Simulation summary

Calculations on trirutile Ta₂ZnO₆ with B3LYP yield a volume of 11.8 Å³ per atom. Measurements on Ta2ZnO6 (Pbcn) find a volume of 11.32 Å³/atom (diffraction).

Calculations on double perovskite WCa₃O₆ with optB88-vdW yield a lattice constant a of 5.535 Å, a lattice constant b of 5.828 Å, a lattice constant c of 9.709 Å and a cell angle β of 124.42 degrees. As measured, it has a = 5.54, b = 5.79 Å (powder XRD, on the paper's own axes).

Calculations on pyrophanite (TiMnO₃) with SCAN yield a volume of 10.7 Å³ per atom. Measurements on it find a volume of 10.89 Å³/atom (diffraction).

Calculations on braunite (Mn₇SiO₁₂) with LDA yield a magnetic moment of 0.17 μB per atom.

Calculations on TlBiS2 (R-3m) with PBE+D3 yield a volume of 26.7 Å³ per atom. Experimentally, TlBiS2 (R-3m) has a volume of 26.59 Å³/atom (295 K, diffraction).

With r2SCAN+rVV10, we obtain for scheelite-type MoCaO₄ (I4₁/a, #88) (remark: without LO-TO splitting) a highest zone-center phonon of 897 cm⁻¹. As measured, MoCaO4 (I41/a) has a highest zone-centre phonon of 880 cm⁻¹ (scheelite, powder, Raman).

With r2SCAN+D3, we obtain for scheelite-type WBaO₄ (I4₁/a, #88) (remark: the highest polar mode's) a TO phonon at Γ of 814 cm⁻¹.

With r2SCAN+D3, we obtain for P₂Se₅ (P2₁/c, #14) a volume of 26.8 Å³ per atom. As measured, it has a volume of 26.97 Å³/atom (295 K, diffraction).

Calculations on body-centered orthorhombic BeH₂ with revPBE, Reuss's bound, as under hydrostatic pressure yield a bulk modulus of 17 GPa.

With r2SCAN with independent particles and G0W0's gap, we obtain for chalcopyrite ZnSiAs₂ (I4̄2d, #122) (on the r2SCAN structure) an electronic permittivity of 10.1. Experiment gives it an electronic permittivity of 10.475 (along c).

With G0W0 from PBE, we obtain for SbSeI (Pnma) (on the r2SCAN+rVV10 structure) a calculated band gap of 2.04 eV. When it is measured, the band gap is 1.66 eV (indirect).

With BEEF-vdW, we obtain for Bi₄Pd₃Ce₃ (I4̄3d, #220) a formation energy of -0.75 eV per atom.

Calculations on Pd₃P₂S₈ (P3̄m1, #164) (on the r2SCAN+rVV10 structure) with an optimally tuned hybrid with spin-orbit coupling yield a calculated band gap of 3.11 eV. In the lab, it shows a band gap of 2.12 eV.

With LDA, we obtain for W₂BiSmO₉ (Pnma, #62) a lattice constant a of 32.197 Å, a lattice constant b of 5.612 Å and a lattice constant c of 3.909 Å. Measurements on W2BiSmO9 (Pnma) find a = 32.38, b = 5.664, c = 3.996 Å (293 K, diffraction, on the paper's own axes).

Calculations on B2 TiNi (Pm-3m) with PBEsol yield a formation energy of -0.36 eV per atom. In experiments on it, the formation enthalpy is -15.9 kcal/mol (CsCl type, 298 K).

Calculations on BeTe (F4̄3m, #216) with PBE0 (remark: of the electrons alone, at long wavelengths) yield a refractive index of 2.59 and a birefringence of 0.000. In the lab, it shows a refractive index of 2.65 (at 589 nm).

With HSE06, we obtain for Pd2Al (Pnma) a volume of 14.3 Å³ per atom.

Calculations on rhombohedral BiFeO3 (R3c) with r2SCAN+D4 yield a formation energy of -1.53 eV per atom.

Calculations on cubic perovskite MnKF₃ (Pm3̄m, #221) with vdW-DF3-opt2 yield a bulk modulus of 69 GPa. As measured, MnKF3 (Pm-3m) has a bulk modulus of 63.22 GPa (perovskite, single crystal, 298 K, isothermal, ultrasonic pulse).

Calculations on NaBa2Cu3S5 (C2/m) with vdW-DF3-opt2 yield a volume of 20.9 Å³ per atom. When it is measured, the volume is 21.12 Å³/atom (150 K, diffraction).

Calculations on Ag₂KSbS₄ (I4̄2m, #121) with PBEsol yield a formation energy of -0.37 eV per atom.

Calculations on Sb5O7I (P21/c) (on the r2SCAN+rVV10 structure) with HSE06 with spin-orbit coupling yield a calculated band gap of 3.36 eV. When it is measured, the optical gap is 3.3 eV (2MC, single crystal, 298 K, optical absorption edge).

Calculations on antifluorite Be₂B with PBE0 yield a volume of 7.9 Å³ per atom. Experimentally, it has a volume of 8.49 Å³/atom (diffraction).

With r²SCAN, we obtain for InCl₃ (C2/m, #12) a cohesive energy of 2.95 eV per atom. When it is measured, the cohesive energy is 2.92 eV per atom (heats of formation).